{"compound": "In₂Al₃LiS₄Se₄", "space_group": "No. 81", "method": "DFT (PBEsol)", "V/N [Å3/atom]": 23.8}
{"compound": "In₂Lu₆S₇O₅", "space_group": "No. 1", "method": "r2SCAN meta-GGA", "V/N [Å3/atom]": 19.4}
{"compound": "InPS", "space_group": "No. 11", "method": "r2SCAN meta-GGA", "V/N [Å3/atom]": 20.7}
{"compound": "Pt₂Ru₅", "space_group": "No. 71", "method": "r2SCAN meta-GGA", "V/N [Å3/atom]": 14.0}
{"compound": "antiperovskite SnCa₃O", "measured": "volume 22.59 Å³/atom (diffraction)", "method": "SevenNet-l3i5 (machine-learned potential)", "V/N [Å3/atom]": 22.8}
{"compound": "SnCsSe₃", "space_group": "No. 2", "method": "r2SCAN meta-GGA", "V/N [Å3/atom]": 36.4}
{"compound": "Ga₂V", "space_group": "No. 70", "method": "r2SCAN meta-GGA", "V/N [Å3/atom]": 17.0}
{"compound": "scheelite-type holmium orthovanadate", "measured": "HoVO4 (I41/amd): volume 12.98 Å³/atom (diffraction)", "method": "PET-OMat-S (machine-learned potential)", "V/N [Å3/atom]": 12.0}
{"compound": "Cd3Hg2SeTe4", "space_group": "R3m", "method": "DFT (PBEsol)", "V/N [Å3/atom]": 33.1}
{"compound": "CaGe₂O₅", "space_group": "No. 2", "measured": "volume 11.35 Å³/atom (diffraction)", "method": "DFT (PBEsol)", "V/N [Å3/atom]": 11.4}
{"compound": "AgHgSCl", "space_group": "Pmma", "method": "HSE06 hybrid DFT", "V/N [Å3/atom]": 26.8}
{"compound": "Al₂CuCo₂", "space_group": "No. 69", "method": "DFT (PBEsol)", "V/N [Å3/atom]": 11.8}
{"compound": "AuAgRh₂P₄O₁₆", "space_group": "No. 12", "method": "DFT (PBEsol)", "remark": "doubtful", "V/N [Å3/atom]": 12.0}
{"compound": "TlGeI₃", "space_group": "No. 62", "method": "HSE06 hybrid DFT", "V/N [Å3/atom]": 38.4}
{"compound": "Y₄CSn₂", "space_group": "No. 139", "method": "DFT (PBEsol)", "V/N [Å3/atom]": 25.3}
{"compound": "SrCaSi", "space_group": "F-43m", "measured": "SrCaSi (Pnma): volume 30.63 Å³/atom (diffraction)", "method": "HSE06 hybrid DFT", "V/N [Å3/atom]": 33.9}
{"compound": "SnPb₃S₂Se₂", "space_group": "No. 123", "method": "PET-OMat-S (machine-learned potential)", "V/N [Å3/atom]": 28.1}
{"compound": "Mg2Pd2In3", "space_group": "C2/m", "method": "MACE-MPA-0 (machine-learned potential)", "V/N [Å3/atom]": 21.0}
{"compound": "Zr₈C₂SO", "space_group": "No. 12", "method": "DFT (PBEsol)", "V/N [Å3/atom]": 17.2}
{"compound": "InSiTe₃", "space_group": "No. 162", "method": "rev-vdW-DF2", "V/N [Å3/atom]": 31.3}
{"compound": "ZrNb2Pt", "space_group": "Ama2", "method": "r2SCAN meta-GGA", "V/N [Å3/atom]": 18.1}
{"compound": "K2O", "space_group": "P-3m1", "measured": "K2O (Fm-3m): volume 22.22 Å³/atom (diffraction)", "method": "r2SCAN meta-GGA", "remark": "doubtful: it relaxed to a cell whose proportions differ from the given one's by over 8%", "V/N [Å3/atom]": 27.2}
{"compound": "HfCs₂Br₂Cl₃I", "space_group": "No. 42", "method": "DFT (PBEsol)", "V/N [Å3/atom]": 34.9}
{"compound": "HgCu₂SiSeSTe₂", "space_group": "No. 8", "method": "DFT (PBEsol)", "V/N [Å3/atom]": 23.8}
{"compound": "TiLu₂O₅", "space_group": "No. 63", "method": "r2SCAN meta-GGA", "V/N [Å3/atom]": 13.9}
{"compound": "MoVSi", "space_group": "No. 189", "method": "DFT (PBEsol)", "V/N [Å3/atom]": 13.8}
{"compound": "SnGe₃Se₄S₄", "space_group": "No. 1", "method": "rev-vdW-DF2", "V/N [Å3/atom]": 26.9}
{"compound": "aragonite calcium carbonate", "space_group": "No. 62", "measured": "volume 11.35 Å³/atom (diffraction)", "method": "r2SCAN+D3(BJ)", "V/N [Å3/atom]": 11.1}
{"compound": "CdO (cadmium oxide)", "space_group": "No. 87", "measured": "CdO (Fm-3m): volume 12.95 Å³/atom (diffraction)", "method": "r2SCAN meta-GGA", "V/N [Å3/atom]": 19.3}
{"compound": "Zr₃C₂", "space_group": "No. 71", "method": "PET-OMat-S (machine-learned potential)", "V/N [Å3/atom]": 15.7}
{"compound": "W2Os4GaSn", "space_group": "P4/mmm", "method": "DFT (PBEsol)", "V/N [Å3/atom]": 15.0}
{"compound": "orthorhombic lanthanum titanium trioxide", "space_group": "No. 62", "measured": "volume 12.52 Å³/atom (diffraction)", "method": "r2SCAN+D3(BJ)-ATM", "V/N [Å3/atom]": 12.2}